DFT results

[r²SCAN+rVV10] USbS [P4/nmm, no. 129] (remark: the magnetic order is undecided): largest site-resolved magnetic moment = 2.51 μ_B, magnetization = 0.45 T, abs(P(EF)) = 74 %, E(lowest non-FM order) − E(FM) = 0.0 meV per magnetic atom
[GGA-PBE] Mn2PdPt [I4/mmm]: largest site-resolved magnetic moment = 3.73 μ_B, magnetization = 0.00 T, abs(P(EF)) = 0.0 %, E(lowest non-FM order) − E(FM) = -281 meV per magnetic atom; vs experiment: Mn2PdPt (L1_0 (CuAu-I type), Pt/Pd disordered, P4/mmm): ordered moment 4.093 μB (for Mn, 296 K, neutron powder diffraction)
[r²SCAN+U] FeMnCl4 [P-42_1m, no. 113]: largest site-resolved magnetic moment = 4.49 μ_B, magnetization = 0.00 T, E(lowest non-FM order) − E(FM) = -31 meV per magnetic atom
[r²SCAN+U] MnOsF6 [R-3]: largest site-resolved magnetic moment = 4.22 μ_B, magnetization = 0.32 T
[r²SCAN+U] Mn3Rb4F12 [Cmmm, no. 65] (remark: the magnetic order is undecided): largest site-resolved magnetic moment = 4.19 μ_B, magnetization = 0.00 T, E(lowest non-FM order) − E(FM) = -17 meV per magnetic atom
[r²SCAN+rVV10] LiCrP2Se6 [C2] (remark: the magnetic order is undecided): largest site-resolved magnetic moment = 2.88 μ_B, magnetization = 0.15 T, E(lowest non-FM order) − E(FM) = 0.0 meV per magnetic atom
[r²SCAN+U] Ni2Ag3F7 [C2/m, no. 12] (remark: the magnetic order is undecided): largest site-resolved magnetic moment = 1.73 μ_B, magnetization = 0.30 T, E(lowest non-FM order) − E(FM) = 0.0 meV per magnetic atom
[r²SCAN] Cr5LiS8 [C2/m, no. 12]: largest site-resolved magnetic moment = 3.05 μ_B, abs(P(EF)) = 100 %